crystal & symmetry & functional & remark & formation energy [eV/atom] & experiment \\
\hline
β-yttrium trialuminide & R-3m & PET-OMat-S (machine-learned potential) & - & -0.4 & YAl3 (P63/mmc): formation enthalpy -186 kJ/mol (give or take 0.019, at 298 K, by high-temperature Calvet calorimetry) \\
InGa3As2Sb2 & R3m & LAK & doubtful: it includes the strain energy of another functional's geometry & -0.3 & - \\
CaOF & C2/m & DFT-PBEsol & - & -3.0 & - \\
SnHgSe & Cmme & hybrid DFT (HSE06) & doubtful: it includes the strain energy of another functional's geometry & -0.2 & - \\
TiRh2NiB & P4/mmm & DFT (r2SCAN) & - & -0.4 & - \\
CuRu2Y3 & P4/mmm & r2SCAN+rVV10 & - & -0.3 & - \\
BiSb3Se6 & Pm & RPA@r2SCAN & - & -0.3 & - \\
Cu2InSb & Pmmm & DFT-PBEsol & - & 0.2 & - \\